Calculated properties

[PBEsol] VTaIn₂O₈ (space group Amm2), +2.4% [010] uniaxial strain: a-axis lattice constant = 6.607 Å, cell length b = 6.043 Å, cell length c = 8.531 Å, volumetric mass density = 5.747 g cm⁻³, mean nearest-neighbour distance = 1.834 Å, min. Ta–1NN distance = 1.808 Å
[PBE] ZrPbO₂Se (space group P4/mmm) (remark: without LO-TO splitting): highest Γ-point phonon frequency = 355 cm⁻¹
[r2SCAN] ZnGeN₂ (space group P6̄m2): electronic density of states near the Fermi level (within about 0.2 eV) = 0.375 states/eV per atom
[PBEsol] YbC₆ (space group P6₃/mmc), (0001) plane strained biaxially by -2.25%, remaining dimensions unchanged: mean nearest-neighbour distance = 1.578 Å, min. Yb–1NN distance = 2.596 Å, distance from Yb to its farthest first-shell neighbor = 2.596 Å
[PBE] Ge7Si3 (space group R3m), -0.5% biaxial strain in the (11-20) plane: average volume per atom = 22.5 Å^3/atom
[PBE] TiSnBa₂O₆ (space group P4/mmm): electron effective mass m* = 0.66 mₑ
[r2SCAN] Sn₂Ge₃SiN₈ (space group Cm), +0.5% (001) biaxial strain: calculated minimum direct band gap = 1.565 eV
[HSE06] ZrHfO₄ (space group P4̄m2), -3% (100) biaxial strain: calculated E_g = 5.78 eV
[PBEsol] SnGeSi2O8 (space group P3), at 2 GPa: electron effective mass m* = 0.55 mₑ
[LDA] Al₂RhIr (space group P4/mmm): electronic density of states near the Fermi level (within about 0.2 eV) = 0.269 states/eV per atom, Fermi velocity averaged over the Fermi surface = 4.567 10⁵ m/s
[PBE] Fe₄MnNb (space group P6̄m2): electronic density of states near the Fermi level (within about 0.4 eV) = 1.054 states/eV per atom, spin polarisation near the Fermi level = 2.30 %, largest local spin magnetic moment μ_spin = 3.297 μB
[r2SCAN] CoFeCrScO₆ (space group R3): magnetization M = 0.80 μB/atom
[PET-MAD-S 1.6 (machine-learned potential)] Zn₂SnTe₃ (space group I4/mmm): heat of formation = -0.22 eV per atom
[PBEsol] Bi₃Se₄Br (space group C2/m), +1.6% [010] uniaxial strain: calculated minimum direct band gap = 0.890 eV
[PBEsol] SnSb (space group P6/mmm), at p = 6 GPa: average volume per atom = 25.1 Å^3/atom; vs experiment: SnSb (Fm-3m) at ambient pressure: volume 28.79 Å³/atom (diffraction)
[PBEsol] HfTiV2O8 (space group Cmm2), +2% biaxial strain in the (010) plane: average volume per atom = 10.9 Å^3/atom